{"formula": "ZrTaTe3S", "sg": "No. 6", "xc": "r2SCAN+rVV10", "remark": "doubtful: it includes the strain energy of another functional's geometry", "formation energy [eV per atom]": -0.86}
{"formula": "Na4OBr2", "sg": "No. 139", "xc": "PBE", "volume [Å³ per atom]": 22.6, "expt.": "volume = 21.77 Å³/atom (diffraction)"}
{"formula": "indium(II) telluride", "sg": "No. 160", "case": "ultrathin sheet, thickness of 2 layers", "xc": "HSE06", "remark": "doubtful", "ionization potential [eV]": 5.37}
{"formula": "ordered In0.8Ga0.2Sb", "sg": "No. 119", "case": "(100) slab, 9.3 Å thin film", "xc": "HSE06", "ionization potential [eV]": 4.86}